Simulation summary

DFT (PBEsol) predicts that Sn2SrBaSe6 (space group #38) has a density of states N(E) averaged over approximately E_F ± 0.2 eV of 0.247 states/eV per atom. HISS predicts that CoTi2 (space group #139) (at 4 GPa) has a lowest optical phonon frequency at Γ (imaginary shown as negative) of 246.3 cm^-1. DFT (PBEsol) predicts that SnGe8Si3 (space group Pmm2) (remark: without LO-TO splitting) has a highest optical phonon frequency at Γ of 450 cm^-1. DFT-LDA predicts that Al6Ti2Y (space group #191) has a density of states N(E) averaged over approximately E_F ± 0.2 eV of 0.506 states/eV per atom. PET-MAD-S 1.6 (machine-learned potential) predicts that CaPtH2 (space group R-3m) has a lowest optical phonon frequency at Γ (imaginary shown as negative) of 120.4 cm^-1. hybrid DFT (HSE06) predicts that ThAg2K2S4 (space group #12) has a theoretical smallest valence-to-conduction band gap at the same k-point of 2.393 eV. DFT (r2SCAN) predicts that SrSe3 (space group #7) (remark: doubtful) has an electron effective mass m* of 0.39 m_e. rVV10 gives Sn4SeTe7 (space group #8) (remark: doubtful: it relaxed to a cell whose proportions differ from the given one's by over 8%) a density of states N(E) averaged over approximately E_F ± 0.4 eV of 0.359 states/eV per atom. hybrid DFT (HSE06) gives TiMoCN (space group #10) a ΔE_f of -0.76 eV atom⁻¹. DFT (PBEsol) gives BeMgSn2P4 (space group I-42m) (on the lattice of BeMgSn2As4) (remark: without LO-TO splitting) a highest optical phonon frequency at Γ of 454 cm^-1. Vashishta (force field) predicts that silica (space group #14) (biaxially strained by +1.5% in the (100) plane) has a mean atomic volume of 14.3 Å³ per atom. Experiment gives unstrained SiO2 (P3221) a volume of 12.56 Å³/atom (diffraction). SOGGA11 predicts that NiSiP (space group #216) has a lowest optical phonon frequency at Γ (imaginary shown as negative) of 190.8 cm^-1. rVV10 gives Pt3TeS2Se3 (space group #8) (-2% uniaxial deformation along [010]) a mean atomic volume of 21.8 Å³ per atom. DFT-LDA gives AlNb2MoW2 (space group C2/m) a theoretical band gap of 0.00 eV. r2SCAN+D3(BJ) predicts that VNbMgO2F8 (space group #8) (+3.6% uniaxial deformation along [100]) has a theoretical smallest valence-to-conduction band gap at the same k-point of 3.161 eV. DFT (r2SCAN) predicts that Rh3As2 (space group #164) has a lowest optical phonon frequency at Γ (imaginary shown as negative) of 79.13 cm^-1. hybrid DFT (HSE06) predicts that Al5GaAs6 (space group #21) (cell parameters taken from GaAl5P6) has a theoretical band gap of 1.92 eV. DFT (PBEsol) gives In3B2As5 (space group #44) a Debye temperature Θ_D from the average sound velocity of 319.9 K. hybrid DFT (HSE06) gives Au2InSb (space group #6) (+1.5% strain along the [010] axis, no transverse cell relaxation) (remark: doubtful: it relaxed to a cell whose proportions differ from the given one's by over 8%) a theoretical band gap of 0.00 eV. r2SCAN+D3(BJ)-ATM predicts that cadmium silicon phosphide chalcopyrite has a theoretical band gap of 1.58 eV. When it is measured, the band gap is 2.1 eV (chalcopyrite, 77 K, pseudodirect). DFT (PBEsol) gives ScAlN2 (space group R-3m) an electron effective mass m* of 0.33 m_e. r2SCAN+D3(BJ)-ATM predicts that NbGaBa2O6 (space group #225) (biaxially strained by -3% in the (111) plane) has a mean atomic volume of 12.5 Å³ per atom. PBEsol+DMFT predicts that WVZr (space group #74) has a largest lasting magnetic moment of any d shell in the paramagnetic regime of 0.284 μB, a largest instantaneous d-shell magnetic moment of 1.888 μB and a quasi-particle mass in units of the bare band mass of 1.157. DFT (r2SCAN) gives AlIrTa (space group #74) a volumetric mass density of 14.50 g/cc, an average nearest-neighbor distance ⟨d_NN⟩ of 2.629 Å, an a-axis length of 4.991 Å, a unit-cell parameter b of 5.275 Å, a lattice constant c of 6.961 Å and a ⟨d⟩ from the Ir site to its 6 NNs of 2.556 Å.